Relaxed structures from a DFT study of interstitial Ni in ZnS (F-43m)

They can include metastable forms and reference structures, such as a clean host or a free molecule. Learned potentials proposed many of the starting structures, and made any amorphous part.

A periodic cell (NiS27Zn27, charge +2, atomic moments summing to 1.8 μB), relaxed in r2SCAN with forces of up to 0.17 eV/Å left:
55
Lattice="-8.0852 0 8.0852 0 8.0852 8.0852 -8.0852 8.0852 0" pbc="T T T"
Zn -0.085 0.09 0.082
Zn -2.632 2.652 0.068
Zn -5.409 5.407 0.169
Zn -2.616 0.09 2.611
Zn -0.069 2.648 2.63
Zn -5.387 2.707 2.717
Zn -8.068 5.394 2.718
Zn -2.717 5.385 2.718
Zn -5.397 8.072 2.719
S -4.047 4.033 4.051
S -6.736 6.728 4.052
S -9.43 9.427 4.063
Zn -5.391 0.147 5.39
Zn -8.069 2.708 5.398
Zn -2.716 2.705 5.388
Zn -10.619 5.404 5.38
Zn -5.391 5.389 5.39
Zn -0.172 5.404 5.406
Zn -8.067 8.076 5.388
Zn -2.717 8.072 5.4
Zn -5.393 10.653 5.389
S -6.733 4.037 6.736
S -4.048 6.725 6.738
S -9.412 6.753 6.76
S -12.111 9.435 6.76
S -6.75 9.42 6.756
S -9.456 12.097 6.759
Zn -5.398 2.706 8.069
Zn -8.069 5.385 8.068
Zn -2.714 5.396 8.07
Zn -10.77 8.096 8.098
Zn -5.384 8.075 8.068
Zn -8.097 10.773 8.097
S -9.433 4.066 9.439
S -6.759 6.754 9.412
S -14.805 9.426 9.442
S -9.435 9.429 9.437
S -4.062 9.43 9.433
S -12.111 12.098 9.413
S -9.43 14.794 9.438
S -12.108 6.754 9.457
S -6.757 12.097 9.458
Zn -5.379 5.403 10.612
Zn -8.098 8.096 10.77
Zn -10.774 10.775 10.773
S -9.455 6.754 12.11
S -12.113 9.418 12.118
S -6.759 9.436 12.113
S -9.413 12.098 12.115
S -14.821 12.151 12.134
S -12.151 14.783 12.153
Ni -13.474 13.447 13.48
S -9.437 9.428 14.807
S -12.124 12.141 14.836
S -14.802 14.784 14.802

A periodic cell (NiS27Zn27, charge +4, atomic moments summing to 3.3 μB), relaxed in r2SCAN:
55
Lattice="-8.0852 0 8.0852 0 8.0852 8.0852 -8.0852 8.0852 0" pbc="T T T"
Zn -0.118 0.123 0.113
Zn -2.622 2.622 0.096
Zn -5.41 5.404 0.203
Zn -2.6 0.119 2.601
Zn -0.096 2.614 2.62
Zn -5.404 2.736 2.734
Zn -8.074 5.406 2.727
Zn -2.732 5.4 2.732
Zn -5.402 8.078 2.728
S -4.06 4.05 4.066
S -6.748 6.736 4.063
S -9.446 9.445 4.089
Zn -5.408 0.211 5.408
Zn -8.075 2.734 5.401
Zn -2.733 2.735 5.411
Zn -10.609 5.395 5.399
Zn -5.398 5.415 5.402
Zn -0.205 5.406 5.41
Zn -8.082 8.087 5.401
Zn -2.729 8.081 5.401
Zn -5.4 10.611 5.403
S -6.742 4.053 6.746
S -4.058 6.738 6.752
S -9.423 6.751 6.771
S -6.766 9.41 6.772
S -12.114 9.453 6.781
S -9.459 12.11 6.779
Zn -5.4 2.732 8.078
Zn -8.08 5.397 8.083
Zn -2.729 5.403 8.078
Zn -10.773 8.11 8.106
Zn -5.397 8.087 8.085
Zn -8.107 10.78 8.109
S -6.769 6.754 9.428
S -14.8 9.437 9.449
S -9.446 9.427 9.447
S -4.084 9.446 9.447
S -12.117 12.111 9.431
S -9.44 14.8 9.444
S -9.447 4.069 9.452
S -12.114 6.758 9.464
S -6.774 12.107 9.464
Zn -5.399 5.398 10.613
Zn -8.106 8.114 10.774
Zn -10.779 10.787 10.781
S -9.463 6.761 12.114
S -12.119 9.412 12.118
S -6.778 9.455 12.115
S -9.425 12.11 12.117
S -14.79 12.175 12.195
S -12.183 14.786 12.193
Ni -13.497 13.498 13.484
S -9.451 9.442 14.8
S -12.197 12.181 14.786
S -14.79 14.785 14.793

A periodic cell (NiS27Zn27, charge +4, atomic moments summing to 1.8 μB), relaxed in r2SCAN:
55
Lattice="-8.0852 0 8.0852 0 8.0852 8.0852 -8.0852 8.0852 0" pbc="T T T"
Zn -0.107 0.117 0.108
Zn -2.643 2.648 0.084
Zn -5.408 5.401 0.193
Zn -2.614 0.108 2.608
Zn -0.097 2.637 2.631
Zn -5.4 2.73 2.733
Zn -8.078 5.41 2.727
Zn -2.728 5.403 2.734
Zn -5.406 8.082 2.728
S -4.058 4.046 4.064
S -6.744 6.732 4.063
S -9.445 9.438 4.082
Zn -5.406 0.186 5.408
Zn -8.076 2.727 5.402
Zn -2.729 2.729 5.404
Zn -10.62 5.396 5.399
Zn -5.402 5.404 5.405
Zn -0.19 5.401 5.411
Zn -8.082 8.085 5.397
Zn -2.723 8.082 5.409
Zn -5.401 10.631 5.402
S -4.057 6.732 6.747
S -6.746 4.042 6.751
S -9.426 6.752 6.766
S -12.113 9.441 6.776
S -6.764 9.409 6.767
S -9.462 12.103 6.777
Zn -5.399 2.726 8.078
Zn -8.08 5.402 8.08
Zn -2.723 5.41 8.079
Zn -10.774 8.101 8.111
Zn -5.395 8.085 8.081
Zn -8.101 10.779 8.105
S -9.45 4.071 9.445
S -6.764 6.753 9.426
S -9.442 9.43 9.445
S -4.082 9.443 9.442
S -12.113 12.106 9.429
S -9.44 14.802 9.445
S -12.12 6.754 9.468
S -14.81 9.442 9.455
S -6.773 12.103 9.468
Zn -5.4 5.395 10.62
Zn -8.108 8.103 10.775
Zn -10.783 10.781 10.784
S -9.461 6.756 12.124
S -12.121 9.41 12.126
S -6.773 9.442 12.117
S -9.426 12.104 12.117
S -14.784 12.174 12.198
S -12.149 14.804 12.151
Ni -13.493 13.574 13.483
S -9.452 9.446 14.814
S -12.199 12.181 14.781
S -14.824 14.8 14.831

A periodic cell (NiS27Zn27), relaxed in r2SCAN:
55
Lattice="-8.0852 0 8.0852 0 8.0852 8.0852 -8.0852 8.0852 0" pbc="T T T"
Zn -0.014 0.016 0.014
Zn -2.674 2.676 0.011
Zn -5.399 5.401 0.006
Zn -2.667 0.009 2.67
Zn -5.39 2.695 2.697
Zn -0.008 2.675 2.675
Zn -8.069 5.386 2.691
Zn -2.695 5.392 2.698
Zn -5.386 8.072 2.691
S -4.04 4.034 4.042
S -6.734 6.73 4.044
S -9.43 9.424 4.046
Zn -5.399 0.007 5.401
Zn -8.073 2.691 5.388
Zn -2.696 2.695 5.391
Zn -10.695 5.386 5.376
Zn -5.386 5.388 5.388
Zn -0.004 5.4 5.401
Zn -8.083 8.081 5.388
Zn -2.688 8.073 5.388
Zn -5.383 10.692 5.385
S -6.734 4.035 6.738
S -9.422 6.735 6.744
S -4.04 6.731 6.737
S -12.125 9.426 6.739
S -6.739 9.416 6.743
S -9.428 12.117 6.738
Zn -5.387 2.691 8.076
Zn -8.083 5.385 8.086
Zn -2.688 5.386 8.07
Zn -10.781 8.088 8.087
Zn -5.386 8.081 8.086
Zn -8.085 10.781 8.088
S -9.432 4.036 9.437
S -12.123 6.732 9.433
S -6.74 6.734 9.428
S -14.813 9.427 9.437
S -9.432 9.428 9.433
S -4.041 9.423 9.436
S -12.106 12.107 9.404
S -6.734 12.118 9.431
S -9.429 14.803 9.434
Zn -5.372 5.383 10.7
Zn -8.085 8.088 10.782
Zn -10.787 10.786 10.79
S -9.428 6.732 12.127
S -12.113 9.395 12.118
S -6.735 9.425 12.128
S -14.864 12.132 12.128
S -9.401 12.109 12.113
S -12.131 14.862 12.13
Ni -13.066 13.05 13.078
S -9.434 9.43 14.816
S -14.842 14.84 14.846
S -12.125 12.131 14.871

A periodic cell (NiS27Zn27, charge +1, atomic moments summing to 0.9 μB), relaxed in r2SCAN with forces of up to 0.10 eV/Å left:
55
Lattice="-8.0852 0 8.0852 0 8.0852 8.0852 -8.0852 8.0852 0" pbc="T T T"
Zn -0.005 0.012 0.006
Zn -2.631 2.651 0.033
Zn -5.422 5.422 0.066
Zn -2.622 0.054 2.617
Zn -0.028 2.653 2.628
Zn -5.391 2.704 2.706
Zn -8.065 5.39 2.693
Zn -2.702 5.394 2.706
Zn -5.394 8.067 2.694
S -4.037 4.033 4.041
S -6.733 6.724 4.048
S -9.426 9.431 4.047
Zn -5.408 0.061 5.415
Zn -8.066 2.693 5.392
Zn -2.701 2.703 5.39
Zn -10.623 5.417 5.356
Zn -5.386 5.383 5.387
Zn -0.063 5.419 5.426
Zn -8.079 8.074 5.377
Zn -2.693 8.067 5.396
Zn -5.4 10.611 5.388
S -6.733 4.034 6.738
S -4.044 6.723 6.737
S -12.111 9.43 6.748
S -9.436 12.105 6.749
S -9.413 6.744 6.757
S -6.755 9.393 6.76
Zn -5.39 2.692 8.069
Zn -8.073 5.378 8.076
Zn -2.691 5.39 8.068
Zn -10.78 8.092 8.096
Zn -5.377 8.071 8.081
Zn -8.092 10.778 8.095
S -9.432 4.05 9.435
S -12.117 6.738 9.442
S -6.752 6.742 9.421
S -14.807 9.42 9.428
S -9.432 9.425 9.436
S -4.05 9.433 9.429
S -12.105 12.1 9.409
S -6.743 12.107 9.439
S -9.422 14.799 9.426
Zn -5.36 5.406 10.632
Zn -8.093 8.093 10.784
Zn -10.779 10.774 10.781
S -9.435 6.738 12.122
S -12.109 9.391 12.113
S -6.742 9.427 12.119
S -14.867 12.125 12.147
S -9.404 12.1 12.108
S -12.128 14.858 12.134
Ni -13.101 13.069 13.117
S -9.424 9.422 14.81
S -14.829 14.832 14.833
S -12.141 12.126 14.872

A periodic cell (NiS27Zn27, charge +3, atomic moments summing to 2.5 μB), relaxed in r2SCAN with forces of up to 0.12 eV/Å left:
55
Lattice="-8.0852 0 8.0852 0 8.0852 8.0852 -8.0852 8.0852 0" pbc="T T T"
Zn -0.1 0.098 0.102
Zn -2.62 2.624 0.08
Zn -5.389 5.389 0.189
Zn -2.602 0.096 2.598
Zn -0.084 2.621 2.617
Zn -5.384 2.711 2.718
Zn -8.07 5.398 2.722
Zn -2.712 5.383 2.723
Zn -5.393 8.07 2.723
S -6.735 6.727 4.049
S -4.053 4.038 4.054
S -9.428 9.423 4.068
Zn -5.392 0.158 5.392
Zn -8.069 2.715 5.396
Zn -2.715 2.715 5.384
Zn -10.613 5.39 5.394
Zn -5.395 5.396 5.396
Zn -0.172 5.387 5.39
Zn -8.07 8.066 5.39
Zn -2.71 8.07 5.396
Zn -5.393 10.619 5.394
S -6.733 4.03 6.738
S -4.043 6.729 6.735
S -9.424 6.753 6.764
S -12.108 9.437 6.755
S -6.76 9.408 6.756
S -9.451 12.098 6.76
Zn -5.394 2.711 8.068
Zn -8.067 5.39 8.06
Zn -2.714 5.399 8.066
Zn -10.774 8.1 8.104
Zn -5.391 8.068 8.061
Zn -8.091 10.776 8.096
S -9.429 4.063 9.431
S -6.764 6.754 9.415
S -14.801 9.426 9.444
S -9.433 9.432 9.434
S -4.069 9.423 9.426
S -12.106 12.099 9.415
S -9.433 14.789 9.437
S -12.104 6.747 9.464
S -6.759 12.1 9.463
Zn -5.398 5.388 10.598
Zn -8.1 8.103 10.77
Zn -10.776 10.772 10.775
S -9.447 6.75 12.11
S -12.109 9.409 12.118
S -6.756 9.438 12.114
S -9.42 12.098 12.112
S -12.136 14.788 12.131
S -14.775 12.16 12.174
Ni -13.475 13.536 13.473
S -9.437 9.429 14.806
S -12.178 12.163 14.784
S -14.814 14.785 14.823

A periodic cell (NiS27Zn27, charge +3, atomic moments summing to 1 μB), relaxed in r2SCAN with forces of up to 0.15 eV/Å left:
55
Lattice="-8.0852 0 8.0852 0 8.0852 8.0852 -8.0852 8.0852 0" pbc="T T T"
Zn -0.083 0.085 0.08
Zn -2.635 2.654 0.064
Zn -5.411 5.407 0.166
Zn -2.619 0.086 2.613
Zn -0.066 2.651 2.634
Zn -5.389 2.707 2.714
Zn -8.072 5.397 2.714
Zn -2.715 5.388 2.716
Zn -5.398 8.08 2.716
S -4.047 4.03 4.051
S -6.737 6.726 4.051
S -9.431 9.426 4.061
Zn -5.392 0.147 5.392
Zn -8.071 2.708 5.396
Zn -2.712 2.704 5.389
Zn -10.623 5.405 5.376
Zn -5.391 5.394 5.39
Zn -0.169 5.403 5.408
Zn -8.071 8.083 5.386
Zn -2.713 8.079 5.401
Zn -5.392 10.654 5.389
S -6.733 4.033 6.736
S -4.047 6.723 6.739
S -9.411 6.749 6.758
S -12.111 9.434 6.76
S -6.751 9.415 6.757
S -9.458 12.096 6.761
Zn -5.396 2.706 8.072
Zn -8.07 5.388 8.07
Zn -2.71 5.399 8.075
Zn -10.771 8.098 8.097
Zn -5.383 8.082 8.072
Zn -8.097 10.778 8.097
S -9.433 4.062 9.439
S -6.757 6.75 9.411
S -14.808 9.426 9.441
S -9.435 9.423 9.437
S -4.061 9.429 9.434
S -12.109 12.096 9.411
S -9.43 14.795 9.438
S -12.11 6.75 9.458
S -6.758 12.095 9.459
Zn -5.379 5.401 10.614
Zn -8.097 8.099 10.771
Zn -10.773 10.781 10.773
S -9.456 6.751 12.112
S -12.111 9.413 12.116
S -6.759 9.434 12.112
S -14.816 12.149 12.14
S -9.411 12.097 12.114
S -12.156 14.784 12.152
Ni -13.472 13.45 13.482
S -9.435 9.426 14.809
S -12.124 12.138 14.836
S -14.801 14.783 14.799

A periodic cell (NiS27Zn27, charge +1, atomic moments summing to 0.9 μB), relaxed in r2SCAN:
55
Lattice="-8.0852 0 8.0852 0 8.0852 8.0852 -8.0852 8.0852 0" pbc="T T T"
Zn -5.396 5.385 0.026
Zn -8.085 8.08 0.032
Zn -5.394 2.695 2.705
Zn -8.077 5.39 2.71
Zn -2.803 5.403 2.719
Zn -10.777 8.074 2.703
Zn -5.395 8.071 2.713
Zn -8.103 10.641 2.717
S -4.04 4.019 4.066
S -6.731 6.727 4.06
S -9.451 9.4 4.08
Zn -8.076 2.709 5.398
Zn -10.76 5.393 5.401
Zn -5.39 5.387 5.394
Zn -13.46 8.102 5.408
Zn -8.073 8.076 5.402
Zn -10.779 10.778 5.417
Zn -2.765 8.143 5.483
Zn -5.337 10.725 5.468
Zn -8.089 13.495 5.528
S -6.714 4.028 6.747
S -9.43 6.745 6.745
S -4.041 6.712 6.76
S -12.119 9.426 6.762
S -6.738 9.419 6.761
S -9.436 12.115 6.769
Zn -8.057 5.41 8.026
Zn -10.766 8.097 8.095
Zn -5.373 8.096 8.091
Zn -2.748 10.728 8.054
Zn -13.457 10.787 8.099
Zn -8.077 10.785 8.109
Zn -10.773 13.475 8.12
S -9.429 4.035 9.394
S -12.131 6.747 9.43
S -6.732 6.738 9.444
S -14.802 9.417 9.442
S -9.433 9.441 9.446
S -4.039 9.422 9.455
S -12.117 12.119 9.453
S -6.732 12.118 9.451
S -9.425 14.812 9.454
Zn -8.063 8.155 10.777
Zn -10.763 10.797 10.8
Zn -13.401 13.511 10.784
Ni -8.297 5.073 11.033
S -9.415 6.752 12.138
S -12.121 9.421 12.13
S -14.757 12.117 12.149
S -9.42 12.125 12.146
S -6.725 9.436 12.152
S -12.107 14.831 12.162
S -9.41 9.422 14.838
S -12.121 12.133 14.841
S -14.8 14.837 14.857

A periodic cell (NiS27Zn27), relaxed in r2SCAN with forces of up to 0.14 eV/Å left:
55
Lattice="-8.0852 0 8.0852 0 8.0852 8.0852 -8.0852 8.0852 0" pbc="T T T"
Zn -2.693 0.009 2.693
Zn -5.381 2.71 2.693
Zn -8.079 5.417 2.694
S -4.044 4.047 4.042
S -6.732 6.744 4.043
S -9.433 9.438 4.039
Zn -5.383 0.014 5.387
Zn -8.08 2.707 5.391
Zn -2.697 2.703 5.386
Zn -10.774 5.418 5.389
Zn -5.387 5.403 5.388
Zn -8.086 8.096 5.384
Zn -2.702 8.12 5.432
S -6.728 4.05 6.741
S -9.425 6.746 6.741
S -4.039 6.746 6.737
S -12.129 9.44 6.736
S -6.735 9.434 6.734
S -9.436 12.138 6.73
Zn -8.086 0.016 8.086
Zn -10.78 2.708 8.091
Zn -5.382 2.708 8.088
Zn -8.082 5.402 8.085
Zn -2.698 5.403 8.084
Zn -10.783 8.096 8.08
Zn -5.387 8.098 8.084
Zn -8.05 10.833 8.055
S -9.432 4.048 9.427
S -12.144 6.731 9.411
S -6.735 6.747 9.433
S -14.822 9.441 9.426
S -4.04 9.438 9.434
S -9.418 9.45 9.372
S -12.116 12.131 9.436
S -6.733 12.14 9.437
S -9.431 14.829 9.427
Zn -8.088 2.703 10.772
Zn -10.791 5.391 10.767
Zn -5.385 5.401 10.771
Zn -13.481 8.095 10.772
Zn -8.04 8.115 10.789
Zn -10.73 10.848 10.799
Ni -10.483 8.437 11.075
S -9.445 6.714 12.115
S -12.182 9.458 12.125
S -6.718 9.453 12.134
S -14.827 12.138 12.115
S -9.408 12.165 12.147
S -12.128 14.827 12.124
Zn -13.498 10.833 13.499
Zn -16.159 13.481 13.48
S -9.427 9.453 14.837
S -12.114 12.14 14.819
S -14.829 14.835 14.812
Zn -13.489 13.48 16.147

A periodic cell (NiS27Zn27, charge +1, atomic moments summing to 0.9 μB), relaxed in r2SCAN with forces of up to 0.12 eV/Å left:
55
Lattice="-8.0852 0 8.0852 0 8.0852 8.0852 -8.0852 8.0852 0" pbc="T T T"
Zn -0.046 2.761 2.732
Zn -2.654 5.347 2.705
Zn -5.393 8.073 2.762
S -4.052 4.035 4.021
S -6.75 6.712 4.039
S -9.416 9.41 4.019
Zn -2.624 2.765 5.308
Zn -5.391 5.391 5.384
Zn -8.08 8.078 5.388
Zn -2.698 8.065 5.383
Zn -5.382 10.753 5.384
S -6.753 4.041 6.717
S -9.436 6.725 6.721
S -4.042 6.715 6.726
S -6.732 9.411 6.724
S -12.106 9.451 6.686
S -9.417 12.119 6.733
Zn -5.392 2.796 8.076
Zn -8.087 5.402 8.069
Zn -2.695 5.39 8.069
Zn -10.703 8.108 8.075
Zn -5.387 8.074 8.071
Zn -0.085 8.064 8.063
Ni -13.392 8.166 8.069
Zn -8.074 10.76 8.066
Zn -2.699 10.754 8.068
Zn -5.403 13.37 8.071
S -9.429 4.022 9.396
S -12.128 6.7 9.414
S -6.734 6.72 9.415
S -14.825 9.401 9.408
S -9.419 9.43 9.436
S -4.039 9.411 9.416
S -12.114 12.126 9.433
S -6.751 12.093 9.436
S -9.439 14.795 9.434
Zn -5.39 5.396 10.762
Zn -8.076 8.07 10.758
Zn -2.699 8.08 10.76
Zn -10.776 10.778 10.775
Zn -5.382 10.759 10.758
Zn -8.089 13.46 10.775
S -9.429 6.724 12.11
S -12.113 9.416 12.119
S -6.755 9.431 12.103
S -14.797 12.108 12.117
S -9.438 12.116 12.118
S -12.118 14.803 12.11
Zn -8.102 5.358 13.425
Zn -5.391 8.096 13.376
Zn -8.092 10.783 13.456
Zn -10.778 13.468 13.463
S -9.435 9.42 14.792
S -12.117 12.099 14.802
S -14.813 14.8 14.806

A periodic cell (NiS27Zn27, charge +1, atomic moments summing to 0.9 μB), relaxed in r2SCAN:
55
Lattice="-8.0852 0 8.0852 0 8.0852 8.0852 -8.0852 8.0852 0" pbc="T T T"
Zn -0.028 0.048 0.022
Zn -2.71 5.345 2.707
Zn -5.414 8.06 2.721
Zn -8.114 10.748 2.709
Zn -8.127 5.374 2.784
S -4.074 4.007 4.061
S -6.752 6.704 4.067
S -9.445 9.373 4.051
Zn -5.343 0.02 5.326
Zn -2.767 2.596 5.336
Zn -5.426 5.357 5.418
Zn -8.116 8.034 5.408
Zn -2.723 8.059 5.41
Zn -5.406 10.738 5.401
S -4.078 6.71 6.744
S -6.747 9.37 6.736
S -9.509 12.063 6.744
S -6.758 3.997 6.759
S -9.456 6.69 6.756
S -12.153 9.381 6.763
Ni -7.965 13.21 7.931
Zn -13.394 5.361 8.098
Zn -8.109 5.353 8.1
Zn -2.799 5.368 8.102
Zn -10.793 8.039 8.099
Zn -5.425 8.038 8.105
Zn -8.1 10.626 8.09
Zn -13.505 10.751 8.105
Zn -2.712 10.75 8.109
S -4.059 9.375 9.438
S -9.451 14.781 9.434
S -9.451 3.998 9.451
S -12.138 6.706 9.47
S -6.763 6.687 9.452
S -14.838 9.402 9.464
S -9.468 9.379 9.462
S -12.158 12.077 9.457
S -6.756 12.079 9.493
Zn -8.111 8.036 10.784
Zn -10.811 10.745 10.803
Zn -5.358 10.688 10.835
Zn -13.508 13.433 10.787
Zn -10.815 16.143 10.806
S -9.472 6.705 12.138
S -12.146 9.388 12.145
S -6.776 9.385 12.143
S -14.837 12.072 12.141
S -12.146 14.76 12.138
S -9.464 12.075 12.153
Zn -8.102 5.361 13.389
Zn -8.109 10.754 13.503
Zn -10.794 13.438 13.499
S -9.467 9.402 14.835
S -12.142 12.072 14.831
S -14.851 14.795 14.85

A periodic cell (NiS27Zn27), relaxed in r2SCAN with forces of up to 0.13 eV/Å left:
55
Lattice="-8.0852 0 8.0852 0 8.0852 8.0852 -8.0852 8.0852 0" pbc="T T T"
Zn -0.03 0.032 0.029
Zn -2.679 2.683 0.023
Zn -5.397 5.395 0.005
Zn -2.67 0.033 2.671
Zn -5.394 2.698 2.698
Zn -0.025 2.68 2.676
Zn -8.086 5.386 2.7
Zn -2.7 5.393 2.702
Zn -5.387 8.084 2.701
S -4.045 4.035 4.048
S -6.739 6.732 4.043
S -9.428 9.428 4.053
Zn -5.391 0.001 5.392
Zn -8.087 2.697 5.388
Zn -2.697 2.698 5.397
Zn -10.781 5.395 5.388
Zn -5.392 5.393 5.395
Zn -8.082 8.082 5.398
Zn -2.7 8.084 5.387
Zn -5.393 10.78 5.392
Zn -8.086 13.478 5.398
S -6.738 4.033 6.741
S -9.436 6.732 6.74
S -4.039 6.733 6.743
S -12.13 9.427 6.739
S -6.738 9.432 6.74
S -9.43 12.124 6.74
Zn -8.081 5.395 8.082
Zn -10.785 8.087 8.086
Zn -5.397 8.082 8.083
Zn -13.472 10.782 8.088
Zn -8.087 10.783 8.088
Zn -10.783 13.471 8.087
S -9.433 4.043 9.434
S -12.13 6.731 9.435
S -6.738 6.732 9.439
S -14.82 9.429 9.441
S -9.432 9.425 9.435
S -4.048 9.428 9.431
S -12.129 12.124 9.441
S -6.737 12.124 9.434
S -9.434 14.811 9.437
Zn -5.388 5.393 10.782
Zn -8.085 8.086 10.786
Zn -10.78 10.781 10.781
S -9.431 6.73 12.133
S -12.13 9.433 12.132
S -6.736 9.427 12.133
S -14.839 12.116 12.115
S -9.439 12.125 12.133
S -12.113 14.844 12.113
Ni -13.478 13.455 13.476
S -9.44 9.43 14.822
S -12.117 12.12 14.84
S -14.839 14.844 14.844

A periodic cell (NiS27Zn27, charge +1, atomic moments summing to 1 μB), relaxed in r2SCAN:
55
Lattice="-8.0852 0 8.0852 0 8.0852 8.0852 -8.0852 8.0852 0" pbc="T T T"
Zn -2.662 2.658 0.043
Zn -0.051 0.062 0.053
Zn -5.39 5.401 0.085
Zn -2.648 0.062 2.647
Zn -5.388 2.71 2.699
Zn -0.044 2.655 2.655
Zn -8.08 5.396 2.706
Zn -2.702 5.383 2.704
Zn -5.394 8.076 2.702
S -4.045 4.036 4.05
S -6.735 6.73 4.048
S -9.432 9.422 4.06
Zn -5.391 0.115 5.392
Zn -8.085 2.709 5.392
Zn -2.696 2.709 5.39
Zn -10.707 5.399 5.397
Zn -5.393 5.39 5.395
Zn -0.079 5.401 5.389
Zn -8.081 8.074 5.392
Zn -2.7 8.076 5.396
Zn -5.391 10.679 5.391
S -6.738 4.031 6.741
S -4.044 6.73 6.739
S -9.436 12.12 6.75
S -9.429 6.741 6.755
S -12.112 9.445 6.753
S -6.748 9.41 6.752
Zn -5.39 2.708 8.086
Zn -8.079 5.388 8.078
Zn -2.704 5.395 8.08
Zn -10.776 8.095 8.095
Zn -5.391 8.073 8.081
Zn -8.088 10.779 8.088
S -9.431 4.043 9.432
S -12.113 6.74 9.446
S -6.755 6.741 9.43
S -14.811 9.426 9.436
S -9.432 9.434 9.436
S -4.059 9.422 9.435
S -12.118 12.119 9.434
S -6.748 12.118 9.442
S -9.434 14.81 9.437
Zn -5.395 5.4 10.704
Zn -8.094 8.095 10.778
Zn -10.78 10.777 10.781
S -9.442 6.739 12.116
S -12.117 9.408 12.12
S -6.751 9.447 12.116
S -14.832 12.096 12.122
S -9.431 12.119 12.122
S -12.133 14.826 12.135
Ni -13.483 13.472 13.474
S -9.434 9.427 14.816
S -12.126 12.1 14.835
S -14.819 14.828 14.826

A periodic cell (NiS64Zn64, charge +2, atomic moments summing to 1.8 μB), relaxed in r2SCAN:
129
Lattice="-10.7802 0 10.7802 0 10.7802 10.7802 -10.7802 10.7802 0" pbc="T T T"
Zn -2.694 2.691 0.006
Zn -0.086 0.085 0.082
Zn -5.304 5.314 0.086
Zn -8.105 8.107 0.171
Zn -2.695 0.005 2.695
Zn -5.384 2.691 2.696
Zn -0.006 2.692 2.695
Zn -8.082 5.383 2.721
Zn -2.694 5.378 2.695
Zn -10.783 8.084 2.72
Zn -5.386 8.081 2.724
Zn -8.085 10.783 2.724
S -4.045 4.037 4.046
S -6.738 6.733 4.045
S -9.432 9.428 4.044
S -12.126 12.119 4.045
Zn -5.308 0.086 5.304
Zn -0.087 5.317 5.302
Zn -8.086 2.718 5.387
Zn -2.695 2.692 5.384
Zn -10.778 5.391 5.392
Zn -5.394 5.389 5.393
Zn -13.45 8.083 5.387
Zn -8.085 8.083 5.397
Zn -2.726 8.083 5.385
Zn -10.776 10.775 5.394
Zn -5.395 10.778 5.393
Zn -8.089 13.456 5.39
S -6.739 4.038 6.738
S -9.434 6.732 6.737
S -4.046 6.734 6.737
S -12.126 9.428 6.738
S -6.737 9.43 6.737
S -9.432 12.124 6.738
S -12.129 14.82 6.746
S -14.824 12.122 6.752
Zn -8.087 0.16 8.083
Zn -10.783 2.718 8.084
Zn -5.39 2.717 8.084
Zn -13.449 5.383 8.088
Zn -8.085 5.395 8.085
Zn -2.723 5.384 8.082
Zn -16 8.107 8.065
Zn -10.773 8.083 8.085
Zn -5.398 8.083 8.085
Zn -0.176 8.102 8.097
Zn -13.446 10.783 8.085
Zn -8.085 10.772 8.085
Zn -2.727 10.784 8.084
Zn -10.78 13.456 8.081
Zn -5.39 13.455 8.088
Zn -8.09 16.031 8.081
S -9.432 4.038 9.431
S -12.125 6.733 9.432
S -6.737 6.733 9.433
S -9.434 9.43 9.433
S -4.045 9.428 9.431
S -17.501 12.14 9.45
S -12.126 12.131 9.435
S -6.738 12.124 9.432
S -14.823 14.817 9.435
S -9.445 14.81 9.446
S -12.15 17.495 9.449
S -14.801 9.449 9.453
Zn -8.086 2.718 10.78
Zn -10.777 5.389 10.776
Zn -5.393 5.391 10.776
Zn -13.447 8.081 10.784
Zn -8.085 8.083 10.771
Zn -2.723 8.084 10.782
Zn -16.157 10.793 10.793
Zn -10.777 10.778 10.775
Zn -5.394 10.775 10.775
Zn -13.476 13.475 10.782
Zn -8.081 13.455 10.78
Zn -10.793 16.157 10.792
S -12.124 4.037 12.125
S -14.813 6.747 12.137
S -9.433 6.734 12.123
S -12.13 9.438 12.127
S -6.738 9.428 12.125
S -20.199 12.122 12.127
S -14.821 12.129 12.13
S -9.437 12.131 12.124
S -4.044 12.119 12.126
S -17.514 14.817 12.127
S -12.13 14.818 12.129
S -6.745 14.816 12.132
S -14.822 17.51 12.128
S -9.449 17.495 12.148
S -12.127 20.196 12.126
S -17.497 9.449 12.15
Zn -8.088 5.384 13.446
Zn -10.786 8.083 13.443
Zn -5.388 8.084 13.447
Zn -8.086 10.784 13.443
Zn -13.476 10.784 13.474
Zn -16.168 13.475 13.474
Zn -10.784 13.475 13.474
Zn -13.476 16.165 13.474
S -12.136 6.75 14.815
S -14.823 9.439 14.821
S -9.456 9.451 14.796
S -17.515 12.131 14.824
S -12.131 12.129 14.82
S -6.754 12.122 14.822
S -20.204 14.82 14.821
S -14.821 14.818 14.82
S -9.438 14.818 14.822
S -17.501 17.495 14.8
S -12.13 17.51 14.82
S -14.824 20.196 14.823
Zn -8.074 8.101 15.993
Zn -10.794 10.793 16.156
Zn -13.476 13.475 16.166
Zn -16.158 16.157 16.157
S -12.153 9.451 17.495
S -14.826 12.131 17.513
S -9.452 12.141 17.498
S -17.504 14.81 17.505
S -12.129 14.818 17.512
S -20.212 17.548 17.518
S -14.803 17.495 17.501
S -17.554 20.181 17.544
Ni -18.853 18.802 18.876
S -12.128 12.122 20.197
S -14.818 14.816 20.205
S -17.508 17.534 20.223
S -20.184 20.18 20.177
